Simulation summary

PBE+D3(BJ) predicts that Al4PAsSb2 [R3m] (remark: doubtful) has an electron effective mass of 0.19 m_e.

WC gives RbKH2 [P4/mmm] (remark: doubtful: it includes the strain energy of another functional's geometry) a formation energy of -0.19 eV/atom.

PBEsol predicts that rhombohedral CuCo2O4 [R3m] has a lattice constant a of 5.646 Å, a lattice constant c of 14.11 Å, a density of 6.278 g/cm³, a mean distance to the nearest neighbour of 1.888 Å, a shortest distance from Cu to its first shell of neighbours of 1.922 Å and a longest distance from Cu to its first shell of neighbours of 2.000 Å.

GW (G₀W₀@PBE) predicts that rutile HfO2 (under uniaxial strain of +3.6% in the [100] direction) has a theoretical smallest direct gap of 5.563 eV. Experimentally, unstrained HfO2 (phase not stated) has a smallest direct gap of 5.9 eV.

r²SCAN predicts that β′-AgZn has a volume of 15.5 Å³/atom. As measured, it has a volume of 15.72 Å³/atom (diffraction).

WC gives rhombohedral FeNi3S8 [R-3] (remark: doubtful: it includes the strain energy of another functional's geometry) a formation energy of -0.45 eV/atom.

PBE predicts that monoclinic ZrSn3S6Te2 [Cm] has a volume of 27.5 Å³/atom.

Stillinger-Weber (force field) gives monoclinic Cd4HgS2Te3 [Cm] a volume of 30.0 Å³/atom.

PBEsol gives ferroelectric LiNbO3 [R3c] a density of 4.666 g/cm³, a mean distance to the nearest neighbour of 1.917 Å, a lattice constant a of 5.134 Å, a lattice constant c of 13.83 Å and a shortest distance from Nb to another atom of 1.884 Å. In experiments on LiNbO3 (R3c), the density is 4700 kg/m³ (single crystal, trigonal 3m) and a = 5.15, c = 13.864 Å (single crystal, congruent composition, Li/Nb = 0.944).

PBEsol predicts that BiAsO4 [Cmmm] has a volume of 12.8 Å³/atom. When BiAsO4 (P21/c) is measured, the volume is 13.35 Å³/atom (diffraction).

r²SCAN gives hexagonal NaBr [P63/mmc] (P-62m before relaxation) an energy relative to the CsCl type structure of -94.67 meV/atom.

PET-MAD-S 1.6 (machine-learned potential) predicts that MgZnSi2N4 [Pc] has a volume of 10.5 Å³/atom.

PBEsol predicts that B3 MgS has a mean electronic relative permittivity of 4.150, a long-wavelength refractive index (mean over directions) of 2.037 and a birefringence (extraordinary less ordinary index) of 0.000. Experimentally, MgS (halite structure, Fm-3m) has a refractive index of 2.27 (at 589 nm). Experimentally, MgS (rock-salt, Fm-3m) has an electronic permittivity of 5.11.

PBE predicts that tetragonal Ag6InSn [P4/mmm] (+2% equibiaxial strain in (100), other strain components zero) has an energy relative to the unstrained cell of 7.233 meV/atom and a mean in-plane stress, positive in tension of 2.856 GPa.

revPBE predicts that rhombohedral ScAlO3 [R32] (pressurized to 4 GPa) has a theoretical smallest direct gap of 4.449 eV.

mBJ predicts that ilmenite-type MnSnO3 [R-3] ((0001) plane strained biaxially by +1.5%) has a theoretical band gap of 1.54 eV.

PBEsol gives triclinic Li4H4SeSO10 [P1] (under uniaxial strain of -1% in the [100] direction) an energy relative to the unstrained cell of 0.272 meV/atom and a uniaxial stress, positive in tension of -0.447 GPa.

PBEsol gives an isolated sheet of CdSc2Se4 a mean in-plane Young's modulus of the sheet of 46.78 N/m.

PW91 predicts that CdHgSTe [P3m1] has a formation energy of -0.36 eV/atom.

PBE predicts that hexagonal LiAlPF [P63mc] (remark: doubtful: it includes the strain energy of another functional's geometry) has a formation energy of -1.23 eV/atom.

SevenNet-0 (machine-learned potential) predicts that monoclinic NiAg4 [C2/m] has a volume of 16.5 Å³/atom.

LDA predicts that orthorhombic Cu5NiSn2 [Amm2] (pressurized to 10 GPa) has a density of states at the Fermi level of 0.367 states/eV per atom.

vdW-DF2 predicts that AgCuAl [P3m1] (-1.2% uniaxial strain along [0001]) has a density of states within about 0.2 eV of the Fermi level of 0.297 states/eV per atom and a mean Fermi velocity of 9.513 10⁵ m/s.

PBEsol+D3(BJ) predicts that trigonal Tl4Ga4SSe7 [P3m1] (remark: doubtful: the gap is so narrow that the bands may be crossed or inverted) has a theoretical band gap of 0.05 eV.

PBEsol predicts that orthorhombic Bi2TiScO6 [Amm2] (at the lattice parameters of Bi2TiAlO6) has a theoretical band gap of 0.00 eV.

r²SCAN gives NbMo [Pm-3m] a density of states within about 0.2 eV of the Fermi level of 0.571 states/eV per atom and a mean Fermi velocity of 8.574 10⁵ m/s.

r²SCAN predicts that monoclinic GeC [Cm] (at the lattice parameters of SiC) (remark: doubtful) has a density of states within about 0.2 eV of the Fermi level of 0.151 states/eV per atom.

EAM (force field) gives orthorhombic Ti3Al5 [Pmmm] (+2% axial strain along [100] at fixed cross-section) an energy relative to the unstrained cell of 3.730 meV/atom and a uniaxial stress, positive in tension of 3.472 GPa.

HSE06@PBE predicts that beta-GaS [P63/mmc] has a theoretical band gap of 2.25 eV. Experiment gives it a band gap of 2.59 eV (hexagonal, indirect).

PBEsol gives orthorhombic YAlO3 [Imma] (remark: doubtful: it includes the strain energy of another functional's geometry) a formation energy of -3.47 eV/atom. Experiment gives YAlO3 (perovskite, Pnma) a formation enthalpy of -1813.4 kJ/mol (298 K).

PBEsol gives hexagonal V10Sn3Si3 [P-62m] ((10-10) plane strained biaxially by -2.4%) a density of states within about 0.4 eV of the Fermi level of 0.853 states/eV per atom, an energy relative to the unstrained cell of 15.34 meV/atom and a mean in-plane stress, positive in tension of -6.831 GPa.

r²SCAN gives trigonal V3Co2NiSi3 [P3m1] (under uniaxial strain of -0.8% in the [1-100] direction) (remark: doubtful) a volume of 13.3 Å³/atom.